When trirutile CoTa2O6 is calculated with DFT-PBE, the calculated min. direct gap is 0.61 eV. Experimentally, CoTa2O6 (P42/mnm) has a band gap of 3.22 eV (trirutile, powder, UV-Vis diffuse reflectance).
We ran DFT-HSE06 on CsAuF6 (space group F-43m) and found that its calculated min. direct gap is 4.75 eV.
When BeSiO3 (space group Aem2) is calculated with DFT-HSE06, the calculated min. direct gap is 7.77 eV.
We ran r²SCAN+rVV10 on K2CoO2 (space group I4/mmm) and found that its calculated min. direct gap is 0.81 eV.
We ran HSEsol on Sn5S2I6 (space group C2/m) and found that its calculated min. direct gap is 1.80 eV, its calculated fundamental gap including spin–orbit effects is 1.65 eV, its crystallographic density D_x is 5.43 g/cm³ and its decomposition energy (negative if stable) is 0 meV per atom.
When AsS2BrF6 (space group P1) is calculated with DFT-HSE06, the calculated min. direct gap is 2.40 eV.
We ran DFT-HSE06 on SrYNI2 (space group C2/m) and found that its calculated min. direct gap is 3.37 eV.
We ran DFT-HSE06 on Rb2Ba(O2)2 (space group I-42d) and found that its calculated min. direct gap is 4.62 eV.
When KSiBO4 (space group I-4) is calculated with DFT-HSE06, the calculated min. direct gap is 7.19 eV.
When ordered Ba0.5Sr0.5Cl2O2 (space group Pmn21) is calculated with DFT-HSE06, the calculated min. direct gap is 6.89 eV.
We ran r²SCANh on RaTiO3 (space group R-3) and found that its calculated min. direct gap is 4.66 eV and its crystallographic density D_x is 7.17 g/cm³.
We ran DFT-HSE06 on Rb5Sc3Sb2Se10 (space group C2/m) and found that its calculated min. direct gap is 2.05 eV.